{"formula": "SrIrNiSb₂", "sg": "#129", "xc": "DFT-PBEsol", "cell volume per atom [Å³ per atom]": 21.2}
{"formula": "paraelectric BaAl₂O₄", "xc": "r2SCAN+rVV10", "calculated widest gap in the density of states around EF [eV]": 4.400, "calculated E_gap (HOMO-LUMO) [eV]": 4.400, "lab value": "BaAl2O4 (P63): optical gap = 6.5 eV (roughly, at 10 K, by ultraviolet excitation spectroscopy, on a powder)"}
{"formula": "ScVAsPO₈", "sg": "#8", "xc": "DFT-r2SCAN", "density [g/cm^3]": 3.905, "mean nearest-neighbour distance [angstrom]": 1.673, "average distance between P and its 4 nearest neighbours [angstrom]": 1.543, "average distance between As and its 4 nearest neighbours [angstrom]": 1.694}
{"formula": "Na₂LiNb₃Rh₃In₃", "sg": "#44", "xc": "SevenNet-l3i5 (machine-learned potential)", "remark": "doubtful: it relaxed to a cell whose proportions differ from the given one's by over 8%", "G_Hill [GPa]": 25.95, "VRH Young's modulus [GPa]": 72.08, "highest Γ-point phonon frequency of the simulation cell [cm^-1]": 455.4, "alloy formation enthalpy from the F4̄3m parent compounds LiNbRhIn and NaNbRhIn [meV/atom]": -18.38, "Voigt-Reuss-Hill Poisson ratio ν_VRH": 0.389, "vL (polycrystal) [km/s]": 4.250}
{"formula": "Zr₃W₃N₄", "sg": "#5", "case": "neutral W vacancy (V_W) (site 1 of 2), pure-element reservoirs, 30-atom supercell", "xc": "DFT-HSE06", "remark": "doubtful: it includes the strain energy of another functional's geometry", "formation energy [eV]": 0.72}
{"formula": "Ba2YO3F", "sg": "P4/nmm", "xc": "DFT-HSE06", "calculated Eg^dir [eV]": 4.941}
{"formula": "MgAg₄Al₂", "sg": "#166", "xc": "PBEsol+SOC", "density of states within about 0.2 eV of the Fermi energy [states/eV per atom]": 0.280}
{"formula": "In₃Ga₅Te₄Se₄", "sg": "#6", "case": "substitutional P on the Se site (P_Se) (site 4 of 4), substituted fraction x = 1/8", "xc": "r2SCAN+D3(BJ)", "unit-cell edge length a [angstrom]": 6.988, "b-axis length [angstrom]": 4.018, "c-axis lattice parameter [angstrom]": 16.62, "avg. dopant–NN distance (3 neighbors) [angstrom]": 2.425, "relative change in mean atomic volume [%]": -1.530}
{"formula": "Be₂SnSiSb₃As", "sg": "#1", "xc": "DFT-HSE06", "calculated band gap [eV]": 0.63}
{"formula": "α-MoTe₂", "case": "substitutional Cu on the Mo site (Cu_Mo), substituted fraction x = 1/8", "xc": "BEEF-vdW", "remark": "doubtful", "net μ_spin per cell [μ_B]": 1, "maximum site-projected spin moment [μ_B]": 0.193}
{"formula": "Na₂FeSe₂", "sg": "#72", "case": "neutral Na vacancy (V_Na), 30-atom host supercell", "xc": "HISS", "remark": "not the ground state", "net μ_spin per cell [μ_B]": 25, "maximum site-projected spin moment [μ_B]": 3.814}
{"formula": "Ga₂Al₃N₂P₃", "sg": "#1", "case": "neutral P vacancy (V_P) (site 1 of 3), 30-atom host supercell", "xc": "DFT-r2SCAN", "net μ_spin per cell [μ_B]": 1, "maximum site-projected spin moment [μ_B]": 0.126}